DFT results

| formula | symmetry | system | functional | remark | result | measured |
|---|---|---|---|---|---|---|
| ZrCuGe | P4/nmm | - | r2SCAN | - | reflectance at 589 nm 47.46 %; refractive index at 589 nm 3.598; extinction coefficient at 589 nm 2.500; refractive index at 193 nm 2.054; extinction coefficient at 193 nm 2.215 | - |
| Cu2Sb-type manganese aluminum germanide | - | -1% uniaxial strain along [100] | PBEsol+DMFT | - | largest lasting moment of a d shell in the paramagnet 1.800 μB; largest instantaneous moment of a d shell 2.489 μB | - |
| monoclinic La₄N₂O₃ | C2/m | +1.6% biaxial strain in the (001) plane | SevenNet-l3i5 (machine-learned potential) | - | volume 19.5 Å³/atom | - |
| tetragonal CuNi₄Mo | I422 | - | HSE06 | doubtful: it includes the strain energy of another functional's geometry | energy of formation 0.55 eV/atom | - |
| monoclinic TiZrK₂O₆ | Cm | +0.8% uniaxial strain along [100] | HSE06 | - | theoretical band gap 3.84 eV | - |
| orthorhombic MnTe₅ | Cmmm | - | PBEsol | not the ground state | volume 28.9 Å³/atom | - |
| trigonal Zn₄HgCdO₆ | P3m1 | - | B3LYP | - | theoretical band gap 0.94 eV | - |
| tetragonal CuRu₄Nb₃ | I4/mmm | - | r2SCAN | - | density of states within about 0.2 eV of the Fermi level 0.301 states/eV per atom | - |
| Zr3NiGe2Si2 | Pmm2 | on the lattice of Ti3NiGe2Si2 | r2SCAN | - | theoretical band gap 0.00 eV | - |
| Co2IrNi2Al5 | Amm2 | - | MS1 | doubtful: it includes the strain energy of another functional's geometry | energy of formation -0.73 eV/atom | - |
| triclinic C₂₀H₁₆Br₂ | P1̄ | - | r²SCAN+D3(BJ)+SOC | - | volume 10.3 Å³/atom | volume 10.60 Å³/atom (133 K, diffraction) |
| trigonal MoCs₂F₆ | P3̄m1 | - | BLYP | - | density of states within about 0.2 eV of the Fermi level 0.911 states/eV per atom; spin polarisation near the Fermi level 100 %; largest spin moment on one atom 1.630 μB | - |